DFT results

* Pt3Nb in P6_3/mmc: r2SCAN meta-GGA cell volume per atom 15.7 Å^3/atom; vs lab value: Pt3Nb (P21/m): volume = 15.35 Å³/atom (diffraction)
* MgTl2SiTe4 in I-42m, +3% uniaxial strain along [100], other dimensions held: PET-OMat-S (machine-learned potential) energy difference ΔE with respect to the unstrained lattice 2.515 meV per atom, applied uniaxial stress (σ > 0 for tension) 0.771 GPa
* MoTa2Ti in F-43m: MS0 cell volume per atom 16.7 Å^3/atom
* ordered Cs0.5Rb0.5Br in R-3m: DFT-LDA ΔH_f -2.02 eV atom⁻¹
* Au4AgCa2Sb3 in P-4m2: r2SCAN meta-GGA cell volume per atom 23.8 Å^3/atom
* ordered Cs0.5Rb0.5MgCl3 in Fm-3m: r2SCAN meta-GGA largest normal-mode wavenumber at the simulation cell's Brillouin-zone center 282.5 cm-1, energy of mixing ΔE_mix (reference states: RbMgCl3 and CsMgCl3, both in space group Pm-3m) 1.367 meV per atom
* Au6Pd in P4/mmm: HSE06 hybrid DFT ΔH_f 0.00 eV atom⁻¹
* Ta2WCo in Fm-3m, on the lattice of Ta2WRu: rSCAN net spin moment 0.27 μB per atom
* V4Ta2C3N3 in P3m1: r²SCAN+SOC computed band gap 0.00 eV
* Ag8SF6 in R-3: HSE06 hybrid DFT computed direct band gap 1.385 eV
* AlGaCuZn in Cmme: optB88-vdW ΔH_f 0.01 eV atom⁻¹
* Ni2AuSi in P4/mmm: SevenNet-0 (machine-learned potential) (remark: without LO-TO splitting) highest phonon wavenumber at q = 0 (without LO–TO splitting) 231 cm-1
* Ti3AgN2 in P63/mmc: DFT-LDA (remark: doubtful: it includes the strain energy of another functional's geometry) ΔH_f -1.51 eV atom⁻¹
* AlAg2MgBa in Imm2: HISS cell volume per atom 25.8 Å^3/atom
* MnTiF6 (manganese hexafluorotitanate) in Fm-3m, -1% uniaxial strain along [111]: MS-B86bl net spin moment 0.62 μB per atom
* BeMg2S3 in Cc: MACE-MPA-0 (machine-learned potential) cell volume per atom 19.9 Å^3/atom
* BaMgAsH in P3m1: r2SCAN meta-GGA ΔH_f -1.00 eV atom⁻¹
* α-copper indium diselenide, +1.6% uniaxial strain along [110], other dimensions held: PET-MAD-S 1.6 (machine-learned potential) energy difference ΔE with respect to the unstrained lattice 1.804 meV per atom, applied uniaxial stress (σ > 0 for tension) 1.441 GPa
* InAgPtPd in I4/mmm: r2SCAN meta-GGA ρ 12.97 g/cc, average distance from each atom to its closest neighbor 2.786 angstrom, a-axis lattice constant 4.329 angstrom, lattice constant c 14.32 angstrom, In-site bond length averaged over the 12 nearest neighbours 2.872 angstrom
* ordered CaS0.5Te0.5 in P4/mmm: DD-RSH-CAM computed direct band gap 3.091 eV
* Cu2Sr in P6/mmm, on the lattice of SrZn2: DFT-LDA computed band gap 0.00 eV
* chalcopyrite SnMgAs2: r2SCAN meta-GGA largest normal-mode wavenumber at the simulation cell's Brillouin-zone center 289.0 cm-1
* Al4CuTi in Amm2: r2SCAN meta-GGA ΔH_f -0.30 eV atom⁻¹
* Ga2In2Ba in I4/mmm, +1.2% biaxial strain in the (110) plane: DFT (PBEsol) mean density of states in a window of roughly ±0.2 eV centred on E_F 0.265 states/eV per atom, energy difference ΔE with respect to the unstrained lattice 2.185 meV per atom, mean in-plane stress (negative in compression) 1.108 GPa